* ZrTaC2 (space group R-3m): DFT-PBEsol atomic volume 11.7 Å^3/atom
* PTaC2 (space group P3m1): PBE+D3(BJ) atomic volume 13.3 Å^3/atom
* CaPbTe2 (space group R-3m): DFT-PBEsol atomic volume 32.6 Å^3/atom
* LaSc2GaO6 (space group R3): DFT-PBEsol atomic volume 11.9 Å^3/atom
* layered perovskite LiLaTiO4: DFT-PBE atomic volume 12.5 Å^3/atom; vs experiment: volume = 12.28 Å³/atom (diffraction)
* Nb4TiN5 (space group I4/mmm): PET-MAD-S 1.6 (machine-learned potential) atomic volume 10.5 Å^3/atom
* RbO3Cl (space group R3m): DFT-PBEsol (remark: doubtful: it relaxed to a cell whose proportions differ from the given one's by over 8%) atomic volume 16.8 Å^3/atom; vs experiment: volume = 17.51 Å³/atom (diffraction)
* RbKNiF6 (space group F-43m): DFT (LDA) atomic volume 14.0 Å^3/atom
* double perovskite barium nickel tungstate: DFT-PBE atomic volume 13.6 Å^3/atom; vs experiment: volume = 13.11 Å³/atom (diffraction)
* InAlO3 (space group Cm): DFT-PBEsol atomic volume 11.1 Å^3/atom
* In4AlP2As3 (space group C2): PET-OMAD-S (machine-learned potential) atomic volume 25.9 Å^3/atom
* ordered CdS0.5Se0.5 (space group P-4m2): PET-OMat-S (machine-learned potential) atomic volume 28.0 Å^3/atom
* Sn4S5Te2Se (space group Cm): DFT-PBEsol atomic volume 25.9 Å^3/atom
* Cd2HgSSe2 (space group Imm2): DFT-PBEsol atomic volume 27.2 Å^3/atom
* ordered GeS0.5Te0.5 (space group R3m): DFT (LDA) atomic volume 22.6 Å^3/atom
* zinc-blende boron antimonide: MACE-MPA-0 (machine-learned potential) atomic volume 18.6 Å^3/atom
* Si5C3 (space group P-43m): Tersoff (force field) atomic volume 12.6 Å^3/atom
* Zr2GeSiO8 (space group I-4): DFT-PBEsol atomic volume 10.1 Å^3/atom
* TaPt3 (space group Pmmn): DFT-PBEsol atomic volume 15.4 Å^3/atom; vs experiment: volume = 15.39 Å³/atom (diffraction)
* ordered Zn0.5Hg0.5S (space group Cm): DFT-PBE atomic volume 23.3 Å^3/atom
* Ta3Nb (space group Fm-3m): PET-OMAD-S (machine-learned potential) atomic volume 17.6 Å^3/atom
* half-Heusler titanium nickel stannide: MACE-MPA-0+D3(BJ) (machine-learned potential) atomic volume 16.9 Å^3/atom; vs experiment: volume = 17.47 Å³/atom (diffraction)
* calcium titanium oxide (space group R-3): rigid-ion Morse (force field) atomic volume 12.4 Å^3/atom; vs experiment: CaTiO3 (Pnma): volume = 11.17 Å³/atom (298 K, diffraction)
* CuPt-ordered In0.5Al0.5P: PET-MAD-S 1.6 (machine-learned potential) atomic volume 23.0 Å^3/atom